Computed values

Calculations on B-substituted wurtzite AlN (25% of all cation sites) with neighboring c-plane cation layers filled one by one (σ = 0, Al36B12N48 supercell) with HSE06 hybrid DFT (remark: not checked against measurements) yield an a of 3.094 angstrom and a lattice parameter c of 4.715 angstrom.
With RPBE, we obtain for rock-salt SnP (Fm-3m, no. 225) a lattice constant a of 5.6343 angstrom. In the lab, it shows a = 5.536 Å (NaCl type, high-pressure phase quenched to ambient, powder X-ray diffraction).
With r2SCAN+rVV10, we obtain for polar orthorhombic (Pca21) ZrO2 with Sc on 9.38% of the cation sites and V on 9.38% of the cation sites (no applied stress, one SQS realization with cell contents Zr26Sc3V3O64) (remark: not checked against measurements) an a of 5.290 angstrom, a lattice constant b of 5.023 angstrom and a lattice parameter c of 5.069 angstrom.
Calculations on wurtzite-structure GaN containing 16.7 at.% calcium and 16.7 at.% titanium relative to total cations ((0001) epitaxial film, -2% biaxial strain, alloy modeled by one Ga32Ca8Ti8N48 SQS) with DFT (PBEsol) (remark: not checked against measurements) yield an a of 3.234 angstrom and a lattice parameter c of 5.342 angstrom.
With DFT (PBEsol), we obtain for B19 WIr (lattice parameters b < a < c) a lattice constant a of 4.441 angstrom, a lattice parameter b of 2.757 angstrom and a c of 4.807 angstrom. In experiments on it, a = 4.452, b = 2.76, c = 4.811 Å (diffraction, on the paper's own axes).
Calculations on the polar Pca2₁ phase of Hf0.5Zr0.5O2 with 6.25 cat.% Zn and compensating vacancies on 3.12% of O sites (no applied stress, one SQS realization with cell contents Hf15Zr15Zn2O62) with HSE06 hybrid DFT (remark: not checked against measurements) yield an a of 5.234 angstrom, a lattice constant b of 5.051 angstrom and a lattice parameter c of 5.087 angstrom.
With DFT (PBEsol), we obtain for polar orthorhombic (Pca21) ZrO2 with Ga on 3.12% of the cation sites and Nb on 3.12% of the cation sites (no applied stress, one SQS realization with cell contents Zr30GaNbO64) (remark: not checked against measurements) an a of 5.257 angstrom, a lattice constant b of 5.039 angstrom and a lattice parameter c of 5.062 angstrom.
With RPBE, we obtain for half-Heusler MgPdSb (F-43m, no. 216) a lattice constant a of 6.409 angstrom. As measured, it has a = 6.284 Å (polycrystal, powder XRD).
Calculations on TiO2:Si (rutile, 2 Si_Ti in 8 f.u.) (single SQS, zero stress, space group Cm, ideal rutile axes with a ≤ b) with DFT (PBEsol) (remark: not checked against measurements) yield a lattice constant a of 4.527 angstrom, a lattice parameter b of 4.527 angstrom, a c of 2.880 angstrom, a volume per f.u. of 29.51 Å3 and a greatest deviation of any interaxial angle from 90° of 1.3 degrees.
Calculations on wurtzite ZnO with 25% Cd on the cation sublattice ((0001) epitaxial film, -2% biaxial strain, alloy modeled by one Zn36Cd12O48 SQS) with DFT (PBEsol) (remark: not checked against measurements) yield an a of 3.254 angstrom and a lattice parameter c of 5.444 angstrom.
With r2SCAN meta-GGA, we obtain for GaN with dual cation substitution by Ca (25%) and Zr (25%) in the layered-hexagonal (h-BN-type) phase, layers held planar (no applied stress, one SQS realization with cell contents Ga24Ca12Zr12N48) (remark: not checked against measurements) an a of 3.613 angstrom and a lattice parameter c of 4.731 angstrom.
Calculations on scandium-doped wurtzite AlN, 50% of cation sites, column-ordered along the c direction (σ = 0, Al24Sc24N48 supercell) with DFT (PBEsol) yield an a of 3.409 angstrom and a lattice parameter c of 4.692 angstrom.
Calculations on wurtzite-structure AlN with an overall cation-site La fraction of 25% and the dopants placed only in every other basal plane (σ = 0, Al36La12N48 supercell) with HSE06 hybrid DFT (remark: not checked against measurements) yield an a of 3.313 angstrom and a lattice parameter c of 5.372 angstrom.
Calculations on rutile-structured TiO2 with 2 bismuth substituted for titanium and 1 missing oxygen atom per 16 formula units (stress-free Cm structure, most stable atomic arrangement found, ideal rutile cell setting (a ≤ b)) with DFT-LDA (remark: not checked against measurements; the rutile cell can't hold a distortion that may lower it) yield a lattice constant a of 4.588 angstrom, a lattice parameter b of 4.588 angstrom, a c of 2.999 angstrom, a volume per f.u. of 31.56 Å3 and a greatest deviation of any interaxial angle from 90° of 0.3 degrees.
With r2SCAN meta-GGA, we obtain for layered hexagonal (held flat) Al0.83Sc0.17N with compensating vacancies on 4.17% of the cation sites and compensating vacancies on 4.17% of the N sites (stress-free, one quasi-random Al38Sc8N46 cell) an a of 3.368 angstrom and a lattice parameter c of 4.230 angstrom.
With r2SCAN+rVV10, we obtain for anatase TiO2 with 1 Pb for Ti and 2 interstitial H in 8 formula units (lowest arrangement found, stress-free, space group P2, the ideal anatase cell's axes a ≤ b) (remark: not checked against measurements) a lattice constant a of 3.753 angstrom, a lattice parameter b of 3.753 angstrom, a c of 10.703 angstrom, a volume per f.u. of 37.67 Å3 and a greatest deviation of any interaxial angle from 90° of 1.0 degrees.
Calculations on polar orthorhombic (Pca21) Hf0.5Zr0.5O2 with La on 3.12% of the cation sites, Gd on 3.12% of the cation sites and compensating vacancies on 1.56% of the O sites (stress-free, one quasi-random Hf15Zr15LaGdO63 cell) with r2SCAN meta-GGA (remark: not checked against measurements) yield an a of 5.287 angstrom, a lattice constant b of 5.071 angstrom and a lattice parameter c of 5.114 angstrom.
With r2SCAN+rVV10, we obtain for polar orthorhombic (Pca21) Hf0.5Zr0.5O2 with Ba on 3.12% of the cation sites and compensating vacancies on 1.56% of the O sites ((001) film at +2% biaxial strain, one quasi-random Zr16Hf15BaO63 cell) (remark: not checked against measurements) an a of 5.377 angstrom, a lattice constant b of 5.143 angstrom and a lattice parameter c of 5.034 angstrom.
Calculations on wurtzite-structure AlN containing 25 at.% magnesium and 8.33 at.% molybdenum relative to total cations (no applied stress, one SQS realization with cell contents Al32Mg12Mo4N48) with r2SCAN+rVV10 (remark: not checked against measurements) yield an a of 3.204 angstrom and a lattice parameter c of 5.037 angstrom.
Calculations on Ca-substituted wurtzite Al0.75Sc0.25N, 6.25% on cation sites, with 2.08% of N sites vacant to compensate (no applied stress, one SQS realization with cell contents Al33Sc12Ca3N47) with DFT (PBEsol) (remark: not checked against measurements) yield an a of 3.284 angstrom and a lattice parameter c of 4.945 angstrom.
Calculations on layered hexagonal Al0.75Sc0.25N (layers constrained to be planar) doped with 18.8% Be on the cation sublattice and charge-compensated by 6.25% vacancies on the N sublattice (no applied stress, one SQS realization with cell contents Al27Sc12Be9N45) with r2SCAN meta-GGA (remark: not checked against measurements) yield an a of 3.370 angstrom and a lattice parameter c of 4.243 angstrom.
Calculations on Ruddlesden-Popper Sr2ZrO4 ((001) film at +2% biaxial strain, space group P42/ncm, the ideal Ruddlesden-Popper cell's axes a ≤ b) with DFT-LDA (remark: not checked against measurements) yield a lattice constant a of 4.188 angstrom, a lattice parameter b of 4.188 angstrom, a c of 12.081 angstrom, a volume per f.u. of 105.95 Å3 and an avg. ∠M–X–M (X = anion linking MX₆ octahedra) of 169.5 degrees.
Calculations on anatase TiO2 with 2 Ga for Ti and 1 O vacancy in 16 formula units (lowest arrangement found, stress-free, space group P2/m, the ideal anatase cell's axes a ≤ b) with DFT (PBEsol) (remark: not checked against measurements) yield a lattice constant a of 3.729 angstrom, a lattice parameter b of 3.811 angstrom, a c of 9.733 angstrom, a volume per f.u. of 34.58 Å3 and a greatest deviation of any interaxial angle from 90° of 0.6 degrees.
Calculations on wurtzite AlN with 41.7% Cr on the cation sublattice (no applied stress, one SQS realization with cell contents Al28Cr20N48) with r2SCAN meta-GGA (remark: not checked against measurements; an electronic state is unsure) yield an a of 3.202 angstrom and a lattice parameter c of 4.856 angstrom.